Calculated properties

Compound, Symmetry, Case, Method, Remark, Formation energy [eV/atom], measured
TaAl₂C₂, C2/c, -, DFT-PBEsol, -, 0.0, -
C₇H₄I₂Se, P2₁/m, -, PET-MAD-S 1.6+D3(BJ) (machine-learned potential), -, 0.2, -
Al₂InB₂As₅, P1, ordered P1 structure with 63% unlike-atom pairs, DFT-r2SCAN, -, -0.2, -
RhPdAs, P-62m, -, r²SCAN-L, doubtful: it includes the strain energy of another functional's geometry, -0.4, -
YO₂, I4₁/amd, -, RPA@r²SCAN, -, -2.7, -
BaRbP, F4̄3m, -, DFT (LDA), -, -0.7, -
C₃H₃BrN₂S₃, P2₁/m, -, r²SCAN+D3(BJ)+SOC, -, 0.1, -
ZnHg₂MgTe₄, R3m, ordered R3m structure with 10% unlike-atom pairs, PBEsol+D3, doubtful: it includes the strain energy of another functional's geometry, -0.3, -
Ca₂AsH, P4/nmm, -, PET-OMat-S (machine-learned potential), -, -0.9, -
C₂H₈Cl₂N₄Te₂Zn, P1̄, -, optB88-vdW, doubtful: it includes the strain energy of another functional's geometry, -0.3, -
Ni₂CeMgP₂, P3̄m1, -, r²SCAN+rVV10, -, -1.0, -
SnHfZn₂O₆, R3, -, SevenNet-0 (machine-learned potential), -, -2.1, -
MgGeBi₂, P4/mmm, -, optB88-vdW, -, 0.1, -
Zn₄Hg₂SSe₅, Cm, -, DFT-HSE06, -, -0.7, -
Cr₄N, Pm3̄m, -, DFT (LDA), doubtful: it includes the strain energy of another functional's geometry, -0.2, -
Ni₂TiSi₆, P3̄m1, -, OFR2, -, -0.3, -
Pt₂TiSe₃Te₃, P31m, -, r²SCAN-L, doubtful: it includes the strain energy of another functional's geometry, -0.5, -
Sr2Cu2Al, R-3m, -, PET-OMat-S (machine-learned potential), -, -0.2, -
YVNi2Sn2, R3m, -, MACE-MPA-0 (machine-learned potential), -, -0.3, -
L10 FePt, P4/mmm, -, DFT-r2SCAN, not the ground state, -0.3, formation enthalpy = -45.9 kJ/mol (give or take 0.02)
PtRb₄As₂, R3̄m, -, DFT (LDA), doubtful: it includes the strain energy of another functional's geometry, -0.3, -
Pb₂ScNaO₆, R3, -, vdW-DF-C09, -, -1.8, -
ZrTiSe2Te2, P-3m1, -, r²SCAN+D3(BJ), -, -1.2, -
VK₂Br₆, Fm3̄m, ferromagnetic, DFT-PBEsol, -, -1.4, -
Cu₈Mo, I4/mmm, -, DFT-PBEsol, -, 0.2, -
CrW₄NbTiTa, R3̄m, ordered R3̄m structure with 0% unlike-atom pairs, MACE-MPA-0 (machine-learned potential), -, 0.0, -
Ti2ZnN, P63/mmc, -, RPA@r²SCAN, -, -1.0, -
Al₃GaInY₂Sb₇, Cm, -, DFT-r2SCAN, -, -0.4, -
Cr6FePd5, Immm, -, SCAN+rVV10, doubtful: it includes the strain energy of another functional's geometry, 0.3, -
Hf2AuAl, I4/mmm, -, vdW-DF3-opt1, -, -0.4, -
C₄H₁₄F₂CoN₂O₆, P2₁/c, -, DFT-PBEsol, -, -0.8, -
Pd₇Ta₆, R3̄m, -, DFT (LDA), doubtful: it includes the strain energy of another functional's geometry, -0.2, -